Simulation summary

compound, space group, system, method, remark, volume per atom [Å^3/atom], observed
BaCd2Sb2, "P-3m1, no. 164", -, PET-OMAD-S (machine-learned potential), -, 31.4, -
cubic SrF2, Fm-3m, -, PBE+D3(BJ), -, 16.4, volume = 16.26 Å³/atom (diffraction)
SrZn2Sb2, "P-3m1, no. 164", -, r2SCAN, -, 27.2, volume = 27.06 Å³/atom (diffraction)
Hf2ZrC2N, "I4mm, no. 107", -, PET-OMAD-S (machine-learned potential), -, 12.1, -
GaAlN2, "R3m, no. 160", -, MACE-MPA-0 (machine-learned potential), -, 11.2, -
L12 Ag3In, -, -0.5% isotropic strain within the (001) plane, PBEsol, "doubtful: the k-mesh, or the interpolation on it, may be too coarse", 17.8, unstrained Ag3In (Pm-3m): volume = 17.79 Å³/atom (diffraction)
LiTaF6, "R-3, no. 148", -, PBEsol, -, 14.7, -
bcc W, -, +1% isotropic strain within the (111) plane, r2SCAN, -, 16.1, unstrained W (Im-3m): volume = 15.85 Å³/atom (diffraction)